Na2TlSbI6 (space group R3), silver replacing sodium (site 1 of 2), 1 out of 8 by r²SCAN -> lattice constant a 8.010 Å, lattice constant c 22.27 Å, mean distance from the doped site to its 6 nearest neighbours 3.090 Å, change in volume per atom -0.972 %
Ta3Cr8Ga (space group P3m1), molybdenum replacing chromium (site 2 of 4), 1 out of 24 by optB88-vdW (remark: doubtful: it includes the strain energy of another functional's geometry) -> substitution energy 0.4 eV
SiSSe (space group P-1), arsenic replacing sulfur, 1 out of 12 by SevenNet-l3i5+D3(BJ) (machine-learned potential) -> substitution energy 1.8 eV
CoNiAs (10-10) surface (space group P-62m), film thickness 20.8 Å by AM05 (remark: doubtful: it includes the strain energy of another functional's geometry) -> surface energy 1.7 J/m2
BaSrPdGa (11-20) surface (space group R3m), film thickness 8.9 Å by rev-vdW-DF2 -> density of states within about 0.2 eV of the Fermi level 0.888 states/eV per atom
ordered MgIn4.5Ga0.5 (space group P4/mmm), cadmium replacing magnesium, 1 out of 4 by MACE-MPA-0 (machine-learned potential) -> substitution energy 0.2 eV
YbCuBi (10-10) surface (space group P6_3mc), film thickness 4.0 Å by HSE06 -> calculated smallest direct gap 0.771 eV
Mn2FeCo (space group Pmm2) by r²SCAN -> density of states within about 0.4 eV of the Fermi level 1.143 states/eV per atom
SnGeSi (space group I-4m2), carbon replacing germanium, 10% C-doped by HSE06 -> calculated widest gap near the Fermi level 0.626 eV, calculated gap between filled and empty levels 0.626 eV
HfAuAl (10-10) surface (space group P-62m), film thickness 5.8 Å by PBEsol -> work function 4.0 eV
wurtzite-stannite copper cadmium germanium sulfide (space group Pmn2_1), gold replacing cadmium, 25% Au-doped by HSE06 -> calculated widest gap near the Fermi level 1.610 eV, calculated gap between filled and empty levels 0.000 eV; vs expt.: undoped Cu2CdGeS4 (orthorhombic wurtzite-like, Pmn21): band gap 2.05 eV (quoted from earlier experiment)
Ni2Cu7 (space group P-62m), palladium replacing copper (13-fold site), 14.3% Pd-doped by optB86b-vdW -> density of states within about 0.4 eV of the Fermi level 0.740 states/eV per atom
Nb3Ru4Cu (space group I4/mmm) by PBEsol -> elastic constant C33 371.1 GPa, elastic constant C44 106.4 GPa, Poisson's ratio (Hill average) 0.324, longitudinal speed of sound in a polycrystal 6.061 km/s, transverse speed of sound in a polycrystal 3.093 km/s, elastic Debye temperature 420.7 K
Nb2IrAl3 (10-10) surface (space group P6_3/mmc), film thickness 8.9 Å by MS0 -> work function 3.9 eV
MoSeTe (space group Pnnm), sheet, 3 layers by rVV10 -> ionization energy 5.0 eV
RuRh4Al5 (110) surface (space group P4/mmm), film thickness 4.2 Å by HSE06 -> calculated band gap 0.0 eV
LiPd2 (space group Fd-3m) by r²SCAN -> lattice constant a 7.345 Å
Fr2Li2ZnHgSe4 (space group C222) by PBEsol (remark: doubtful) -> mean electronic relative permittivity 6.352, long-wavelength refractive index (mean over directions) 2.520
Al2Ti2GeO9 (space group C2/m), sulfur replacing oxygen (site 3 of 7), 1 out of 18 by LDA (remark: doubtful: it includes the strain energy of another functional's geometry) -> substitution energy 3.5 eV
anti-CdI2-type tantalum hemicarbide, germanium replacing carbon, 1 out of 9 by rev-vdW-DF2 -> density of states within about 0.4 eV of the Fermi level 0.347 states/eV per atom
PbSnSSe (010) surface (space group Cm), film thickness 6.3 Å by LDA -> calculated band gap 0.8 eV
Nb2CN (space group P-6m2), neutral nitrogen on the carbon site, 32-atom supercell, referenced to the pure elements by r²SCAN -> defect formation energy -1.5 eV
Pd2Au3Sn2 (110) surface (space group C2/m), film thickness 9.8 Å by HSE06 -> work function 4.5 eV
Cd3STe2 (space group P1), Sb substituting for Te (site 2 of 4), 1 in 8 by HSE06 (remark: doubtful: it includes the strain energy of another functional's geometry) -> substitution energy 1.9 eV
MnFe2Ge, (110) film, thickness ≈ 8 Å, Ru substituted for the outermost Fe by HSE06 -> density of states within about 0.2 eV of the Fermi level 0.289 states/eV per atom, largest spin moment on one atom 3.757 μB
MnRh3Ga2 (space group P-3m1) by r²SCAN -> net moment 0.8 μB/atom
Y5PtZn4 (110) surface (space group P4/mmm), film thickness 10.0 Å by PBEsol -> work function 3.5 eV
Ni3Cu4 (space group R3m) by EAM (force field) -> elastic constant C44 57.87 GPa, Poisson's ratio (Hill average) 0.289
Ga2Al2NP3 (space group R3m), (11-20) surface, 9.2 Å film by PBEsol -> electron affinity 4.3 eV
InGa2Al2N5 (space group Imm2), neutral gallium on the aluminum site, 30-atom supercell, referenced to the pure elements by r²SCAN -> defect formation energy 2.0 eV
WPd3Cu2 (space group P4/mmm), Co substituting for Cu, 1 in 8 by LDA (remark: doubtful: it includes the strain energy of another functional's geometry) -> substitution energy 0.8 eV
WTeO6 (space group R-3) by SCAN+rVV10 -> onset of strong absorption (10 per μm) 3.185 eV, reflectance at 589 nm 19.45 %, refractive index at 589 nm 2.578, extinction coefficient at 589 nm 0.000, refractive index at 193 nm 1.270, extinction coefficient at 193 nm 1.228